DFT results

Within DFT (r2SCAN), NiSi (nickel monosilicide) in Pmmn (sheared by +1.12% between the [001] and [010] axes) is found to have a calculated band gap of 0.00 eV. As measured, unstrained NiSi (Pnma) has a band gap of 0 eV (metallic, no gap).
Within MACE-MPA-0 (machine-learned potential), TiPt4Cu in F-43m is found to have an enthalpy of formation of -0.23 eV atom⁻¹.
AsAt3 in R-3 was studied in rev-vdW-DF2, where its lattice parameter along the a axis equals 7.315 Å, its c equals 20.41 Å, its mass density equals 7.424 g/cm^3 and its average distance from each atom to its closest neighbor equals 2.931 Å.
BaCaPH in P63mc was studied in optB88-vdW (remark: without LO-TO splitting), where its maximum zone-center phonon frequency (no LO-TO splitting) equals 931 cm^-1.
ZrSnMoO6 in Cm was studied in PBEsol+DMFT, where its calculated band gap equals 0.00 eV.
UFe4C4 in I4/m was studied in SevenNet-0 (machine-learned potential), where its V/N equals 10.2 Å³ per atom.
Na3Ba3As2Bi in P-62m was studied in hybrid DFT (HSE06), where its V/N equals 32.2 Å³ per atom.
MgCdCu3Ga in P63mc was studied in DFT (r2SCAN), where its enthalpy of formation equals -0.17 eV atom⁻¹.
Within DFT (r2SCAN), Ba3Ta2CrO9 in P-3m1 (under uniaxial strain of -2% in the [0001] direction) is found to have a V/N of 13.2 Å³ per atom.
LaSi3 in Pm-3m was studied in hybrid DFT (HSE06), where its calculated band gap equals 0.00 eV.
WAlSe4 in Pmmm was studied in hybrid DFT (HSE06) (remark: doubtful: it includes the strain energy of another functional's geometry), where its enthalpy of formation equals -0.29 eV atom⁻¹.
MoWIr4In2 in P4/mmm was studied in DFT-PBEsol, where its V/N equals 15.6 Å³ per atom.
LiSmAg2P2 in P-3m1 was studied in PET-OMat-S (machine-learned potential), where its Voigt–Reuss–Hill shear modulus equals 36.77 GPa, its VRH Young's modulus equals 95.31 GPa, its elastic tensor component C11 equals 169.4 GPa, its elastic tensor component C12 equals 61.34 GPa, its elastic tensor component C13 equals 35.21 GPa and its elastic tensor component C33 equals 117.4 GPa.
Within DFT-PBEsol, Hg2PbBi5 in Cm ((010) plane strained biaxially by +2.4%, remaining dimensions unchanged) is found to have a DOS within ~0.2 eV of EF of 0.486 states/eV per atom, an elastic strain energy of 8.553 meV atom⁻¹ and a mean in-plane stress σ∥ (positive = tensile) of 1.838 GPa.
D019 Ti3Sn in P63/mmc (+1% biaxial strain in the (0001) plane) was studied in PET-OMAD-S (machine-learned potential), where its V/N equals 17.6 Å³ per atom.
Within evGW@r2SCAN, NaLiZnS2 in Cm (lattice fixed to that of NaLiMnS2) is found to have a calculated band gap of 4.07 eV. When unstrained NaLiZnS2 (alloy, P-3m1) is measured, the band gap is 3.41 eV (UV-Vis transmission).
Nb4Ru2Mo3 in P-3m1 was studied in DFT-PBEsol, where its V/N equals 15.8 Å³ per atom.
CaPdSi3 in Cmmm was studied in DFT-PBEsol, where its enthalpy of formation equals -0.55 eV atom⁻¹.
RbKLiSb in P-6m2 was studied in DFT (r2SCAN), where its calculated band gap equals 0.91 eV.
Within DFT-PBEsol, Nb5Au3 in P4/mmm (remark: without LO-TO splitting) is found to have a maximum zone-center phonon frequency (no LO-TO splitting) of 238 cm^-1.
NpRh2Ge2 in I4/mmm ((110) plane strained biaxially by +1.5%, remaining dimensions unchanged) was studied in DFT-PBEsol, where its average distance from each atom to its closest neighbor equals 2.588 Å, its shortest Np–neighbor distance in the first coordination shell equals 3.138 Å and its largest Np–ligand distance in the first coordination shell equals 3.340 Å.
Sc4Cu3Pd in Cmmm was studied in DFT (r2SCAN), where its DOS within ~0.2 eV of EF equals 0.656 states/eV per atom.
La6BiSe8 in Fm-3m was studied in DFT (r2SCAN), where its calculated band gap equals 0.00 eV.
ZrPt7 in I4/mmm was studied in DFT-PBEsol, where its V/N equals 15.5 Å³ per atom.
CoPtZnO4 in Imma was studied in BEEF-vdW, where its magnetic moment per atom equals 0.42 μB per atom.
Within PBEsol+DMFT, Ni4Au5 in I4/mmm is found to have a largest long-lived d-shell local moment in the paramagnetic state of 0.417 μB, a largest instantaneous d-electron local moment of 1.014 μB and an effective mass enhancement of 2.754.
Within PBEsol+U+D3(BJ), GdSc2ZnN in P4/mmm is found to have a lowest zone-center optical phonon frequency (negative if imaginary) of 97.65 cm^-1.
hexagonal dichromium nitride was studied in MACE-MPA-0 (machine-learned potential), where its Voigt–Reuss–Hill shear modulus equals 110.7 GPa, its VRH Young's modulus equals 291.4 GPa, its elastic tensor component C11 equals 378.4 GPa, its elastic tensor component C12 equals 186.5 GPa, its elastic tensor component C13 equals 215.0 GPa and its elastic tensor component C33 equals 400.1 GPa. In the lab, it shows a Young's modulus of 313.8 GPa (hexagonal).
Within r2SCAN+SOC, W5MoN6 in P3m1 (+2% biaxial strain in the (0001) plane) is found to have a DOS within ~0.4 eV of EF of 0.664 states/eV per atom.
Ti2VRuN4 in P-6m2 was studied in PET-OMat-S (machine-learned potential), where its enthalpy of formation equals -0.85 eV atom⁻¹.
Within DFT (r2SCAN), MgCdSe2 in C2/m is found to have a mass density of 5.609 g/cm^3, an average distance from each atom to its closest neighbor of 2.775 Å, a lattice parameter along the a axis of 13.10 Å, a b-axis length of 3.948 Å, a c of 6.849 Å and a β (conventional cell) of 100.0 °.
FeAu2In in Pmmm was studied in DFT-PBEsol, where its DOS within ~0.4 eV of EF equals 0.714 states/eV per atom and its maximum spin magnetic moment on a single atom equals 2.665 μB.